Simulation summary

We ran PBEsol+D3 on InAlN2 (Cm) (under +1% of biaxial strain in the (10-10) plane (on the ordered crystal's own axes)) and found that its calculated largest energy gap near the Fermi level is 0.939 eV and its calculated gap between the highest occupied and lowest unoccupied levels is 0.939 eV. In the lab, Al0.5In0.5N (alloy, wurtzite, P63mc) shows an optical gap of 2.56 eV (film, sputtered on sapphire, degenerate n-type 10^20-10^21 cm-3, Burstein-Moss shifted).
We ran PBE+D3 on a neutral Zn vacancy (site 1 of 3) in Mg2Zn3O5 (R3m) (30-atom cell) and found that its calculated largest energy gap near the Fermi level is 1.416 eV and its calculated gap between the highest occupied and lowest unoccupied levels is 0.000 eV. When Zn0.6Mg0.4O (alloy, wurtzite, P63mc) is measured, the optical gap is 4.35 eV (film, 298 K, approximate, excitonic absorption edge, barrier layers, optical transmittance).
When N substituting for O (4-fold site) in fergusonite YNbO4 (C2/c) (6.25% N) is calculated with PBEsol, the calculated largest energy gap near the Fermi level is 2.557 eV and the calculated gap between the highest occupied and lowest unoccupied levels is 0.472 eV. In the lab, undoped YNbO4 (monoclinic fergusonite, C2/c) shows a band gap of 4.55 eV (powder, UV-vis diffuse reflectance).
When a neutral H vacancy in BaHCl (P4/nmm) (24-atom cell) is calculated with optB88-vdW, the calculated largest energy gap near the Fermi level is 3.256 eV and the calculated gap between the highest occupied and lowest unoccupied levels is 0.000 eV.
When Ge2Si (P3m1) (under +4.5% of biaxial strain in the (0001) plane ({111} on the underlying cubic axes)) is calculated with GFN1-xTB (tight binding), the calculated largest energy gap near the Fermi level is 0.262 eV and the calculated gap between the highest occupied and lowest unoccupied levels is 0.262 eV.
We ran PBE on a neutral oxygen vacancy (4-fold site) in LaYO3 (P3m1) (30-atom cell) and found that its calculated largest energy gap near the Fermi level is 3.000 eV and its calculated gap between the highest occupied and lowest unoccupied levels is 0.611 eV.
We ran PBE on Cd3Zn3TeS2Se3 (P31m) and found that its calculated largest energy gap near the Fermi level is 0.852 eV and its calculated gap between the highest occupied and lowest unoccupied levels is 0.852 eV.
We ran r²SCAN+rVV10 on indium substituting for nickel in NiBr2 (R-3m) (25% In) and found that its calculated largest energy gap near the Fermi level is 1.541 eV and its calculated gap between the highest occupied and lowest unoccupied levels is 0.000 eV. In experiments on undoped NiBr2 (R-3m), the band gap is 3.5 eV (single crystal, 100 K, photoconductivity).
When Sb substituting for Ti in MgB2TiO6 (R-3) (1 in 4) is calculated with PBEsol, the calculated largest energy gap near the Fermi level is 3.050 eV and the calculated gap between the highest occupied and lowest unoccupied levels is 0.026 eV.
We ran rev-vdW-DF2 on indium substituting for zinc in Mg5Zn2O7 (C2/m) (1 in 6) and found that its calculated largest energy gap near the Fermi level is 2.494 eV and its calculated gap between the highest occupied and lowest unoccupied levels is 0.000 eV.
We ran HSE06 on InAs (P3m1) and found that its calculated largest energy gap near the Fermi level is 0.605 eV and its calculated gap between the highest occupied and lowest unoccupied levels is 0.605 eV. As measured, InAs (F-43m) has a band gap of 0.35 eV (bulk).
When In3Al2AsP4 (P1) is calculated with HSEsol, the calculated largest energy gap near the Fermi level is 1.823 eV and the calculated gap between the highest occupied and lowest unoccupied levels is 1.823 eV.
When 2H-MoS2 (P63/mmc) is calculated with mBJ, the calculated largest energy gap near the Fermi level is 1.017 eV and the calculated gap between the highest occupied and lowest unoccupied levels is 1.017 eV.
When neutral scandium on the indium site in Sc3In2N5 (Immm) (30-atom cell) is calculated with LDA, the calculated largest energy gap near the Fermi level is 1.042 eV and the calculated gap between the highest occupied and lowest unoccupied levels is 1.042 eV.
We ran optB88-vdW on beryllium substituting for aluminum (site 3 of 3) in Al5PAs4 (I-4m2) (1 in 25) and found that its calculated largest energy gap near the Fermi level is 1.498 eV and its calculated gap between the highest occupied and lowest unoccupied levels is 0.000 eV.
When fluorine substituting for oxygen (site 1 of 3) in a sheet of PAsO4 (1 in 16) is calculated with HSE06@PBE, the calculated largest energy gap near the Fermi level is 2.733 eV, the calculated gap between the highest occupied and lowest unoccupied levels is 2.567 eV, the net spin magnetic moment per cell is 1 μ_B and the maximum atom-resolved spin moment is 0.353 μ_B.
We ran PBE0@PBE on neutral selenium on the tellurium site (site 1 of 3) in Sb4SeTe5 (P-1) (30-atom cell) (remark: doubtful) and found that its calculated largest energy gap near the Fermi level is 0.419 eV and its calculated gap between the highest occupied and lowest unoccupied levels is 0.419 eV.
We ran PBE+D3(BJ) on Ge3N4 (P31c) and found that its calculated largest energy gap near the Fermi level is 2.027 eV and its calculated gap between the highest occupied and lowest unoccupied levels is 2.027 eV.
When tellurium substituting for sulfur (4-fold site) in CuCrS2 (R3m) (1 in 14) is calculated with revTPSS, the calculated largest energy gap near the Fermi level is 0.312 eV and the calculated gap between the highest occupied and lowest unoccupied levels is 0.312 eV. When CuCrS2 (R3m) is measured, the band gap is 0.83 eV (nanostructure, UV-vis-NIR absorption).
When lead substituting for antimony (site 2 of 2) in GeSb2Te4 (R3m) (1 in 8) is calculated with r²SCAN, the calculated largest energy gap near the Fermi level is 0.286 eV and the calculated gap between the highest occupied and lowest unoccupied levels is 0.000 eV.
We ran HSE06 on Hf2S3Se (P3m1) (under -1.5% of biaxial strain in the (0001) plane) and found that its calculated largest energy gap near the Fermi level is 0.944 eV and its calculated gap between the highest occupied and lowest unoccupied levels is 0.944 eV.
When antimony substituting for selenium in HgZnSSe (P3m1) (1 in 9) is calculated with PBE0, the calculated largest energy gap near the Fermi level is 1.039 eV, the calculated gap between the highest occupied and lowest unoccupied levels is 1.039 eV and the maximum atom-resolved spin moment is 0.219 μ_B.
When a neutral lanthanum vacancy (next to 6 Sb) in La4BiSb3 (Pm-3m) (32-atom cell) is calculated with PBEsol, the calculated largest energy gap near the Fermi level is 0.227 eV and the calculated gap between the highest occupied and lowest unoccupied levels is 0.000 eV.
We ran PBE on indium substituting for tin in ScSnSe2I (I-4m2) (1 in 5) and found that its calculated largest energy gap near the Fermi level is 0.421 eV and its calculated gap between the highest occupied and lowest unoccupied levels is 0.000 eV.